{"compound": "Si₃Sn", "space_group": "#31", "system": "(100) slab, d_slab = 6.0 Å, hydrogen termination", "method": "DFT-r2SCAN", "theoretical electronic band gap [eV]": 1.6}
{"compound": "Ga₂LuO₆Sc", "space_group": "#8", "method": "PBEsol0", "theoretical electronic band gap [eV]": 4.9}
{"compound": "Al₃O₆Sc", "space_group": "#146", "method": "r2SCAN0", "theoretical electronic band gap [eV]": 8.4}
{"compound": "L12 Ag₃Mg", "space_group": "#221", "method": "r2SCAN+D4", "theoretical electronic band gap [eV]": 0.0}
{"compound": "rhombohedral Al4C3", "space_group": "R-3m", "system": "(11-20) surface, 5.0 Å film", "method": "DFT-HSE06", "theoretical electronic band gap [eV]": 0.9, "measured": "bulk Al4C3 (R-3m): band gap = 2.3 eV (single crystal, optical absorption)"}
{"compound": "HfSSe", "space_group": "P21/m", "method": "HSEsol", "theoretical electronic band gap [eV]": 1.1}
{"compound": "rock-salt strontium selenide", "method": "HSE03", "theoretical electronic band gap [eV]": 2.9, "measured": "band gap = 3.81 eV (NaCl structure, 2 K, indirect, X-Gamma)"}
{"compound": "cobalt ferrite", "space_group": "#227", "method": "DFT-PBEsol", "theoretical electronic band gap [eV]": 0.0}
{"compound": "NaPH6", "space_group": "R-3m", "method": "PBE+D3(BJ)", "theoretical electronic band gap [eV]": 0.4}
{"compound": "AlGaPSb", "space_group": "#160", "system": "(112̄0) slab, 6.2 Å thick layer", "method": "HSE06@PBE", "theoretical electronic band gap [eV]": 0.7}
{"compound": "Ge₄Si₃Sn", "space_group": "#215", "method": "PW91", "theoretical electronic band gap [eV]": 0.2}
{"compound": "As₂GaIn₂Sb", "space_group": "#156", "system": "(112̄0) slab, 4.4 Å thick layer", "method": "DFT (LDA)", "theoretical electronic band gap [eV]": 1.2}
{"compound": "BiO₂Rb", "space_group": "#15", "system": "(001) slab, 7.6 Å thick layer", "method": "DFT-HSE06", "theoretical electronic band gap [eV]": 3.1}
{"compound": "hafnium silicate", "space_group": "#65", "system": "(010) slab, 13.0 Å thick layer", "method": "DFT (LDA)", "theoretical electronic band gap [eV]": 1.3, "measured": "bulk HfSiO4 (amorphous): band gap = 6.0 eV"}
{"compound": "BiSbSTe2", "space_group": "R3m", "system": "sheet, 2 layers", "method": "HSE06@PBE", "theoretical electronic band gap [eV]": 0.7}
{"compound": "AsBiGaIn", "space_group": "#156", "system": "(112̄0) slab, 4.3 Å thick layer", "method": "DFT-PBEsol", "theoretical electronic band gap [eV]": 1.5}